Simulation summary

DFT-PBEsol run on ScCr₂W₃ (Cm) finished: average volume per atom = 15 A^3/atom
DFT-r2SCAN run on IrGe (P2₁3) finished: average volume per atom = 15 A^3/atom [expt.: IrGe (Pnma): volume = 15.37 Å³/atom (diffraction)]
DFT-PBEsol run on MgZnHfO₄ (Cm) finished: average volume per atom = 13 A^3/atom
MACE-MPA-0 (machine-learned potential) run on RhCo3 (P4/mmm) finished: average volume per atom = 12 A^3/atom
PET-OMat-S (machine-learned potential) run on V₄Co₅ (I4/mmm) finished: average volume per atom = 12 A^3/atom
DFT-r2SCAN run on Ti₄Co₃IrRh₄ (P2/c) finished: average volume per atom = 13 A^3/atom
DFT-r2SCAN run on BaCo₂Si₂ (I4/mmm) finished: average volume per atom = 19 A^3/atom
SevenNet-l3i5 (machine-learned potential) run on LaYAgCu (P4mm) finished: average volume per atom = 24 A^3/atom